Calculated properties

| Compound | Symmetry | System | Functional | Remark | Result | expt. |
|---|---|---|---|---|---|---|
| C26H12Br4FeO2S12 | C2/c | +1% isotropic strain within the (001) plane | DFT (LDA) | - | magnetization M 0.09 Bohr magnetons per atom | - |
| UAsTe | P4/nmm | +1.5% isotropic strain within the (001) plane | DFT (PBEsol) | without LO-TO splitting | highest Γ-point phonon frequency 191 cm^-1 | - |
| CeOI2 | R3m | - | rev-vdW-DF2 | - | ΔE_f -2.32 eV/atom | - |
| D03 Fe3Ge | - | +1.5% strain applied along the [111] axis | MS2 | - | average volume per atom 11.6 Å³ per atom | unstrained Fe3Ge (P63/mmc): volume 12.21 Å³/atom (diffraction) |
| post-perovskite CaRhO3 | - | - | vdW-DF-cx | - | density of electronic states g(E) within roughly 0.2 eV on either side of the Fermi level 0.527 states/eV per atom; spin polarisation of the electronic states near the Fermi level -26.52 %; largest on-site spin moment 0.498 μB | - |
| Co2Pt2Ni3Al7 | P4/mmm | -1% isotropic strain within the (001) plane | hybrid DFT (HSE06) | - | calculated energy gap 0.00 eV | - |
| alpha-As | - | +2% strain applied along the [1-100] axis | vdW-DF3-opt2 | - | calculated energy gap 0.00 eV | unstrained As (grey amorphous): band gap 1.2 eV (300 K) |
| CsKH2Cl4 | I422 | - | DFT (r2SCAN) | - | ΔE_f -1.43 eV/atom | - |
| Zr6RuC | P-1 | - | DFT (PBEsol) | - | average volume per atom 19.1 Å³ per atom | - |
| MoCoCu2 | P4/mmm | - | MACE-MPA-0 (machine-learned potential) | - | bulk modulus B 190 GPa | - |
| BaPbTa2O6 | P4/mmm | - | WC | - | density of electronic states g(E) within roughly 0.2 eV on either side of the Fermi level 0.345 states/eV per atom | - |
| TaNbPd6 | P-6m2 | -2% biaxial strain in the (11-20) plane | HSEsol+SOC | - | density of electronic states g(E) within roughly 0.2 eV on either side of the Fermi level 0.388 states/eV per atom | - |
| K4Cu2PSb | Amm2 | - | hybrid DFT (HSE06) | - | average volume per atom 30.0 Å³ per atom | - |
| TaNi6Si | P4/mmm | - | PET-OMat-S (machine-learned potential) | - | lowest q = 0 optical phonon frequency ν_opt (minus sign if imaginary) 130.4 cm^-1 | - |
| ScInS2 | R3m | - | DFT (LDA) | - | average volume per atom 20.7 Å³ per atom | - |
| MnCoPd2 | C2/m | - | PET-OMat-S (machine-learned potential) | without LO-TO splitting | highest Γ-point phonon frequency 229 cm^-1 | - |